Ti₄Ni₃PtSi₄ [P-43m, cubic] by PET-OMat-S (machine-learned potential) -> E_f -0.79 eV per atom
half-Heusler GdPtBi by PBEsol -> a 6.684 Å; vs measured: a = 6.68 Å (single crystal, X-ray diffraction)
(0 0 1)-oriented VPtNi surface [C2/c, monoclinic], 6.4 Å thick by PBEsol -> E_surf 2.32 J/m2
KPb₂ [Fd-3m, cubic] by PBE -> atomic volume 37.0 Å^3/atom; vs measured: KPb2 (P63/mmc): volume = 34.44 Å³/atom (diffraction)
cubic barium stannate [Pm-3m, cubic] by PBE -> longitudinal wave velocity of the polycrystalline aggregate 6.063 km/s, transverse elastic wave velocity in the polycrystal 3.588 km/s, θD from the mean sound velocity 483.8 K; vs measured: longitudinal speed of sound = 6150 m/s (cubic perovskite), transverse speed of sound = 3333 m/s, or 3.333 km/s (cubic, single crystal, 298 K), Debye temperature = 497 K (single crystal, calorimetric, flux-grown, undoped)
(1 0 0)-oriented CaAg₂P₂ surface [I4/mmm, tetragonal], 8.4 Å thick by LDA (remark: doubtful: it includes the strain energy of another functional's geometry) -> E_surf 0.91 J/m2
(1 0 0)-oriented rutile vanadium dioxide surface [P4₂/mnm, tetragonal], 4.5 Å thick by PBEsol -> calculated energy band gap 0.00 eV; vs measured: bulk VO2 (monoclinic M): band gap = 0.7 eV (approximate, insulating low-temperature phase)
Mo₂ReS₃Se₃ [Cm, monoclinic], sheet, layer count 1 by r2SCAN+D3(BJ) -> E_f -0.60 eV per atom
CoNi3H4 [Pm-3m] by PBEsol -> DOS within ~0.4 eV of EF 0.795 states/eV per atom, spin polarization ratio near the Fermi energy -29.43 %, largest single-site spin moment (m_max) 0.644 μ_B, enthalpy of mixing ΔH_mix from the Fm-3m end members NiH and CoH 31.50 meV per atom
1T-hafnium disulfide [P-3m1, trigonal] by PET-OMat-S (machine-learned potential) (remark: doubtful: it includes the strain energy of another functional's geometry) -> E_f -1.57 eV per atom
(0 1 0)-oriented ordered AlP₀.₅As₀.₂₅Sb₀.₂₅ surface [Cm, monoclinic], 6.1 Å thick by PBE+D4 (remark: doubtful: it includes the strain energy of another functional's geometry) -> E_surf 0.96 J/m2
WVO₄ [Cmmm, orthorhombic] by PBE -> DOS within ~0.2 eV of EF 0.442 states/eV per atom, spin polarization ratio near the Fermi energy 58.92 %, modulus of rigidity (Hill average) 111.4 GPa, Hill-averaged Young's modulus 285.6 GPa, largest single-site spin moment (m_max) 1.674 μ_B